DFT results

Experimentally, MoP (P-6m2) has a = 3.23, c = 3.2 Å (WC type) and a density of 7.34 g/cm³ (hexagonal, 298 K). Within r²SCAN, WC-type molybdenum monophosphide is found to have an a of 3.236 Å, a lattice parameter c of 3.180 Å, a calculated density of 7.309 g/cm3, a mean NN distance of 2.453 Å, a minimum distance from P to its nearest neighbors of 2.453 Å and a maximum distance from P to its first-shell neighbors of 2.453 Å.
Rb3YI6 [R-3] was studied in HSE06, where its a equals 9.196 Å, its lattice parameter c equals 21.46 Å, its calculated density equals 3.508 g/cm3, its mean NN distance equals 3.234 Å and its average distance from Rb to its 6 nearest neighbors equals 3.735 Å.
YSc5AlN7 [R3m] (-1% uniaxial strain along [1-100]) was studied in r²SCAN, where its a equals 3.162 Å, its lattice parameter c equals 54.55 Å, its calculated density equals 4.596 g/cm3, its mean NN distance equals 2.218 Å, its minimum distance from Al to its nearest neighbors equals 2.119 Å and its maximum distance from Al to its first-shell neighbors equals 2.163 Å.
Within PBEsol, BaSF$_{6}$ [C2, #5] (remark: doubtful) is found to have an a of 6.802 Å, a b-axis lattice constant of 6.557 Å and a lattice parameter c of 6.227 Å.
Experimentally, unstrained Mg2Si (CaF2 type, Fm-3m) has a density of 1.988 g/cm³. Experimentally, unstrained Mg2Si (Fm-3m) has a = 6.338 Å. Within HSE06, dimagnesium silicide (Mg$_{2}$Si) [Fm-3m, #225] (uniaxial [111] strain of +2%) is found to have an a of 6.358 Å, a calculated density of 1.983 g/cm3, a mean NN distance of 2.740 Å, a minimum distance from Si to its nearest neighbors of 2.740 Å, a maximum distance from Si to its first-shell neighbors of 2.791 Å and a mean ε$_{trans}$ of -0.331 %.
Within HSE06, ordered Mg$_{0.2}$Hg$_{0.4}$Zn$_{0.4}$Se [I-4m2, #119] is found to have an a of 4.188 Å, a lattice parameter c of 29.91 Å, a calculated density of 6.022 g/cm3 and a mean NN distance of 2.550 Å.
Al4P2AsSb [Pmm2] (at 0.5 GPa) was studied in r²SCAN, where its a equals 4.018 Å, its b-axis lattice constant equals 8.046 Å, its lattice parameter c equals 5.678 Å, its calculated density equals 3.316 g/cm3, its mean NN distance equals 2.431 Å and its minimum distance from As to its nearest neighbors equals 2.432 Å.
In the lab, MgTiO3 (R3c) shows a = 5.077, c = 13.716 Å (LiNbO3-type, quenched from 21 GPa and 1600 °C, measured at ambient pressure, powder X-ray diffraction). In the lab, MgTiO3 (R-3) shows a density of 3.91 g/cm³ (298 K). LiNbO3-type magnesium titanium trioxide was studied in r²SCAN, where its a equals 5.069 Å, its lattice parameter c equals 13.74 Å, its calculated density equals 3.916 g/cm3 and its mean NN distance equals 1.888 Å.
Within r²SCAN, BeMg3S4 [I-42m] is found to have an a of 5.483 Å, a lattice parameter c of 10.84 Å, a calculated density of 2.142 g/cm3 and a mean NN distance of 2.260 Å.
NiAgCu$_{2}$ [P2/m, #10] was studied in r²SCAN, where its a equals 4.465 Å, its b-axis lattice constant equals 2.664 Å, its lattice parameter c equals 4.490 Å, its calculated density equals 9.633 g/cm3, its mean NN distance equals 2.600 Å and its angle β between the conventional lattice vectors a and c equals 108.6 degrees.
Within r²SCAN, Sc$_{2}$FeCuCo$_{4}$C$_{2}$ [I4/mmm, #139] (under an applied pressure of 4 GPa) is found to have an a of 5.306 Å, a lattice parameter c of 7.700 Å, a calculated density of 7.185 g/cm3, a mean NN distance of 2.041 Å, a minimum distance from Sc to its nearest neighbors of 2.653 Å and a maximum distance from Sc to its first-shell neighbors of 2.688 Å.
ordered Hf$_{0.5}$Ti$_{0.5}$Au [P4mm, #99] (biaxial ε$_{∥}$ = -1.5%, (001) plane) was studied in r²SCAN, where its a equals 3.363 Å, its lattice parameter c equals 6.312 Å, its calculated density equals 14.43 g/cm3, its mean NN distance equals 2.774 Å, its minimum distance from Au to its nearest neighbors equals 2.728 Å and its maximum distance from Au to its first-shell neighbors equals 3.363 Å.
AlGaNP [P1, #1] (uniaxial [100] strain of +0.75%) was studied in r²SCAN, where its a equals 6.073 Å, its b-axis lattice constant equals 6.030 Å, its lattice parameter c equals 6.154 Å, its calculated density equals 3.840 g/cm3, its mean NN distance equals 2.051 Å and its minimum distance from P to its nearest neighbors equals 2.246 Å.
Within r²SCAN, B$_{3}$PAsSb [Cm, #8] is found to have an a of 11.38 Å, a b-axis lattice constant of 3.426 Å, a lattice parameter c of 4.867 Å, a calculated density of 5.035 g/cm3, a mean NN distance of 2.029 Å and an angle β between the conventional lattice vectors a and c of 115.3 degrees.
Within r²SCAN, La$_{2}$PtAl$_{3}$ [R-3m, #166] (under an applied pressure of 0.5 GPa) is found to have an a of 5.664 Å, a lattice parameter c of 13.63 Å, a calculated density of 7.285 g/cm3, a mean NN distance of 2.962 Å, a minimum distance from La to its nearest neighbors of 3.287 Å and a maximum distance from La to its first-shell neighbors of 3.469 Å.
LaY$_{2}$In [P4/mmm, #123] was studied in r²SCAN, where its a equals 3.660 Å, its lattice parameter c equals 9.272 Å, its calculated density equals 5.768 g/cm3 and its mean NN distance equals 3.360 Å.